Calculated properties

formula; symmetry; case; functional; calculated minimum direct band gap [eV]; experiment
Na₂CdGeO₄; I4̄; -; HSE06; 3.977; -
aluminum vanadate; Cmcm; -; PBEsol; 3.115; -
pyrochlore indium germanate; -; +2.4% uniaxial strain along [110], other dimensions held; r2SCAN; 1.816; unstrained In2Ge2O7 (C2/m): band gap = 4.43 eV
NaB₆C; Amm2; +2% biaxial strain in the (001) plane; DD-r2SCANH; 2.522; -
Ga3N2As; R32; -; HSE06; 2.729; -
gallium vanadate; P2/c; -; r2SCAN; 1.805; -
Ca₂CdPSb; Cmc2₁; +1% uniaxial strain along [100], other dimensions held; HSE06; 1.406; -
RbGaAsH; P6₃mc; on the lattice of RbAlAsH; DD-r2SCANH; 1.938; -
β-lead(II) oxide; Pbcm; at 0.5 GPa; HSEsol; 3.288; PbO (P4/nmm) at ambient pressure: smallest direct gap = 2.84 eV (300 K, optical absorption)
cubic perovskite barium zirconate; -; -; r2SCAN; 3.946; smallest direct gap = 4.86 eV (cubic perovskite, UV-visible transmittance)
GaAl3P2Sb2; Amm2; -2% uniaxial strain along [001]; r2SCAN+D3(BJ); 0.830; -
cadmium silicon phosphide chalcopyrite; -; -0.8% uniaxial strain along [110]; WC; 1.312; unstrained CdSiP2 (chalcopyrite, I-42d): smallest direct gap = 2.75 eV (300 K, A, B, C transitions unresolved, electroreflectance)